Computed values

Al2Cu2Ti3 (I4mm, #107) (-1.5% equibiaxial strain in (001)) was studied in r²SCAN, where its lattice parameter along the a axis equals 2.822 Å, its lattice constant c equals 25.65 Å, its ρ_calc equals 5.277 g/cm^3, its average nearest-neighbor distance equals 2.622 Å, its d_min(Ti–first shell) equals 2.699 Å and its longest Ti–X distance (X = first-shell neighbor) equals 2.866 Å.

Ce2O6Zr (Immm, #71) (+1.5% equibiaxial strain in (100)) was studied in PBE, where its calculated direct band gap equals 1.938 eV.

TiGeO4 (R-3m) (on the lattice of SnGeO4) was studied in r²SCAN, where its calculated band gap equals 3.98 eV.

AlInPSb (Pmm2, #25) (uniaxial strain ε = -3% along [001]) was studied in HSE06@PBE, where its calculated band gap equals 0.95 eV.

anti-Ruddlesden-Popper Ca4OSb2 (-1% equibiaxial strain in (001)) was studied in r²SCAN, where its lowest zone-center optical phonon frequency (negative if imaginary) equals 61.73 cm⁻¹.

CoKO2 (I-4, #82) (-1.5% equibiaxial strain in (001)) was studied in PET-OMat-S (machine-learned potential), where its V/N equals 15.7 Å^3/atom. When unstrained CoKO2 (P4/nmm) is measured, the volume is 14.36 Å³/atom (diffraction).

HgSeTeZn (R3m, #160) (+1.2% equibiaxial strain in (0001)) was studied in Stillinger-Weber (force field), where its V/N equals 28.6 Å^3/atom.

B1 AsLa ((001)-plane biaxial strain: +4.5%, cell clamped out of plane) was studied in r2SCAN+D3(BJ), where its calculated band gap equals 0.15 eV.

Within PBE, NbWTe4 (Pmn21) (+2.4% biaxial strain in the (100) plane) is found to have a density of electronic states g(E) within roughly 0.4 eV on either side of the Fermi level of 0.391 states/eV per atom.

B2 AlNi was studied in PBEsol (remark: without LO-TO splitting), where its highest optical phonon frequency at Γ equals 303 cm⁻¹.

HfMo2N3 (P63/mmc, #194) was studied in PBEsol, where its V/N equals 10.3 Å^3/atom.

An atomically thin sheet of SSeW (under an in-plane biaxial strain of +0.8%) was studied in HSE06@PBE, where its calculated band gap equals 2.05 eV.

Within PBEsol, PtCoSi4 (R-3m) (at 16 GPa) is found to have a density of electronic states g(E) within roughly 0.4 eV on either side of the Fermi level of 0.195 states/eV per atom.

F3In (R-3c, #167) was studied in AM05, where its lowest zone-center optical phonon frequency (negative if imaginary) equals 88.98 cm⁻¹.

TlGaTeSe (Ama2) was studied in r²SCAN (remark: doubtful: it includes the strain energy of another functional's geometry), where its E_form equals -0.55 eV per atom.

La2TiFeO6 (P4/mmm) was studied in CHGNet 0.3.0 (machine-learned potential), where its V/N equals 12.4 Å^3/atom.

CoFe2 (Fmmm, #69) (-3% equibiaxial strain in (001)) was studied in PBE, where its lattice parameter along the a axis equals 2.754 Å, its cell length b equals 3.919 Å, its lattice constant c equals 12.31 Å, its ρ_calc equals 8.527 g/cm^3, its average nearest-neighbor distance equals 2.395 Å and its d_min(Fe–first shell) equals 2.395 Å.

MgO4Zn3 (P3m1, #156) ((0001)-plane biaxial strain: +3%, cell clamped out of plane) was studied in PBE, where its direction-averaged hole mass mh (harmonic mean) equals 0.781 m_e, its strain energy equals 18.56 meV per atom and its mean in-plane stress σ∥ (positive = tensile) equals 7.743 GPa.

ZrOs2 (P63/mmc) was studied in LAK, where its density of electronic states g(E) within roughly 0.4 eV on either side of the Fermi level equals 0.828 states/eV per atom.

BrMgNZn (R3m, #160) (external pressure of 1.5 GPa) was studied in GW (G₀W₀@PBE), where its calculated band gap equals 2.35 eV.

Al4Ni15Ti (P4/mmm, #123) (-0.75% equibiaxial strain in (110)) was studied in EAM (force field), where its V/N equals 12.0 Å^3/atom.

N8Si3Sn3 (Pm, #6) ((010)-plane biaxial strain: +2.4%, cell clamped out of plane) was studied in LDA (remark: doubtful), where its direction-averaged hole mass mh (harmonic mean) equals 2.013 m_e.

Within r²SCAN, Ge3O8Si (C2/m, #12) (uniaxial strain ε = -1.6% along [001]) is found to have an electron effective mass of 0.31 m_e.

Within PBE+U, AlLiNi3O5 (C2/m, #12) is found to have a V/N of 8.9 Å^3/atom.